According to HSE, needle-like SrHfSe3 (Pnma) has a calculated least direct gap of 0.88 eV.
According to r²SCAN, tetragonal Al₂CrSe₄ (I4/m) has a volume of 25.2 Å³/atom.
At the r2SCAN+U level, ordered lithium ferrite (LiFe₅O₈) (remark: the magnetic order is undecided) shows a largest atomic moment of 3.92 μB, a magnetisation of 0.40 T and a lead of parallel spins over the best other order of -265 meV per magnetic atom. As measured, it has a saturation magnetisation of 0.39 T (saturation).
At the r²SCAN level, cubic BiF₃ (Pm3̄m) shows a net magnetic moment of 0.00 μB/atom.
At the r²SCAN level, rhombohedral SrCaPd (R3m) shows a formation energy of -0.41 eV/atom.
At the r²SCAN level, hexagonal Mo₂Tc₃N₃ (P6̄m2) shows a shear modulus of 176 GPa and a Young's modulus of 455 GPa.
At the rev-vdW-DF2 level, rhombohedral YOCl (R3̄m) shows a density of 4.04 g/cm³ and an energy above competing phases of -106 meV/atom.
At the r²SCAN level, DyRhPd6 (Fm-3m) shows a volume of 15.7 Å³/atom.
At the r²SCAN level, rhombohedral AlVF₆ (R3̄) shows a volume of 11.6 Å³/atom.
According to r²SCAN, tetragonal Ba₃Al₄ (I4/mmm) has a formation energy of -0.22 eV/atom.
According to r2SCAN+U, orthorhombic CsFeO₂ (P2₁2₁2₁) has a largest atomic moment of 3.67 μB, a magnetisation of 0.00 T and a lead of parallel spins over the best other order of -349.2 meV per magnetic atom. In experiments on CsFeO2 (Pbca), the ordered moment is 3.9 μB (for Fe, neutron powder diffraction).
According to r2SCAN+rVV10, tetragonal Ba₂TiGe₂O₈ (P4bm) (remark: with a line 82% as strong at 292 cm⁻¹) has a strongest infrared line of 752 cm⁻¹.
According to r2SCAN+U, tetragonal Pb₂MnReO₆ (I4mm) has a formation energy of -1.70 eV/atom.
At the r²SCAN level, tetragonal BaLa₂Cu₂O₆ (I4/mmm) shows a density of 6.88 g/cm³, an energy above competing phases of 22 meV/atom and a cohesive energy of 5.64 eV/atom.
At the HSEsol level, olivine-type Mg₂SiSe₄ (NM calculation) shows a calculated band gap of 3.01 eV.
At the r2SCAN+rVV10 level, orthorhombic KLiWCl₆ (Pmmm) shows a density of 3.07 g/cm³, an energy above competing phases of 167 meV/atom and a cohesive energy of 3.55 eV/atom.